Band gap, by material and method

### chalcopyrite CdSnAs2 (I-42d)
| source | value | notes |
|---|---|---|
| PBE | 0.00 eV | calculated |
| GW (G0W0@HSE06) | 0.31 eV | calculated |
| HSE06 | 0.26 eV | calculated |
| LDA | 0.00 eV | calculated |
| r2SCAN | 0.00 eV | calculated |
| measured | 0.26 eV | chalcopyrite, 0 K |
| measured | 0.23 eV | chalcopyrite, infrared absorption |

### Ca3Ir4Sn13 (Pm-3n)
| source | value | notes |
|---|---|---|
| r2SCAN | 0.00 eV | calculated |
| measured | 0 eV | cP40, a metal, no gap |

### LiSrAl3N4 (P-1)
| source | value | notes |
|---|---|---|
| PBE0 | 4.83 eV | calculated |
| HSE06 | 4.09 eV | calculated |
| PBE | 2.92 eV | calculated |
| an optimally tuned hybrid with spin-orbit coupling, on the r²SCAN structure | 4.68 eV | calculated |
| LDA | 2.84 eV | calculated |
| measured | 4.7 eV | - |

### Cs3Bi2Br9 perovskite
| source | value | notes |
|---|---|---|
| evGW0, on the r²SCAN+rVV10 structure | 4.28 eV | calculated |
| BLYP | 2.68 eV | calculated |
| PBEsol | 2.39 eV | calculated |
| evGW0@r²SCAN | 4.35 eV | calculated |
| r2SCAN | 2.88 eV | calculated |
| measured | 2.84 eV | optical gap, spectroscopic ellipsometry |
| measured | 2.5 eV | optical gap, trigonal layered perovskite derivative, powder, UV-vis diffuse reflectance |
| measured | 2.58 eV | optical gap, layered vacancy-ordered triple perovskite, powder, 300 K, diffuse reflectance |

### α-AgSbS2 (C2/c)
| source | value | notes |
|---|---|---|
| GW (G0W0@r²SCAN) | 2.27 eV | calculated |
| HSE06 | 2.03 eV | calculated |
| PBEsol | 1.08 eV | calculated |
| mBJ | 1.74 eV | calculated |
| PBE | 1.35 eV | calculated |
| measured | 1.7 eV | miargyrite |

### α-SrSi2
| source | value | notes |
|---|---|---|
| r²SCAN+D4 | 0.00 eV | calculated |
| LDA | 0.00 eV | calculated |
| PBEsol | 0.00 eV | calculated |
| PBE | 0.00 eV | calculated |
| r2SCAN | 0.00 eV | calculated |
| measured | 0.04 eV | polycrystal, electrical transport |
| measured | 0.04 eV | infrared optical conductivity |

### AlTi4N3 MAX phase
| source | value | notes |
|---|---|---|
| HSE06 | 0.00 eV | calculated |
| LDA | 0.00 eV | calculated |
| PBEsol | 0.00 eV | calculated |
| revTPSS | 0.00 eV | calculated |
| r2SCAN | 0.00 eV | calculated |
| measured | 0 eV | a metal, no gap |

### Sr3Fe2O5Cl2 (I4/mmm)
| source | value | notes |
|---|---|---|
| HSE06 | 3.66 eV | calculated |
| r²SCAN+U+rVV10 | 2.64 eV | calculated |
| PBE | 0.00 eV | calculated |
| r²SCAN+rVV10 | 1.79 eV | calculated |
| r2SCAN | 1.80 eV | calculated |
| measured | 2.2 eV | optical gap, from a Tauc plot that assumes a direct gap, at room temperature, by spectroscopic ellipsometry, on a single crystal |

### Na3Sn2ClF6 (R-3c)
| source | value | notes |
|---|---|---|
| PBE0 | 5.06 eV | calculated |
| DD-RSH-CAM with spin-orbit coupling, on the r²SCAN structure | 5.83 eV | calculated |
| PBEsol | 3.13 eV | calculated |
| r2SCAN | 3.66 eV | calculated |
| HSE06 | 4.37 eV | calculated |
| measured | 3.88 eV | optical gap, UV-vis-NIR diffuse reflectance edge |

### stage-1 LiC6
| source | value | notes |
|---|---|---|
| r2SCAN | 0.00 eV | calculated |
| PBE | 0.00 eV | calculated |
| PBE+D3(BJ) | 0.00 eV | calculated |
| PBEsol | 0.00 eV | calculated |
| LDA | 0.00 eV | calculated |
| measured | 0 eV | a metal, no gap |

### V3Re (Pm-3n)
| source | value | notes |
|---|---|---|
| PBE | 0.00 eV | calculated |
| measured | 0 eV | A15, a metal, no gap |

### alpha-CuAlCl4
| source | value | notes |
|---|---|---|
| HSE06 | 4.49 eV | calculated |
| rSCAN | 3.09 eV | calculated |
| r2SCAN | 3.07 eV | calculated |
| PBEsol | 2.60 eV | calculated |
| PBE | 2.67 eV | calculated |
| measured | 4.3 eV | optical gap, powder, diffuse reflectance edge |
| measured | 4.39 eV | optical gap, powder, diffuse reflectance |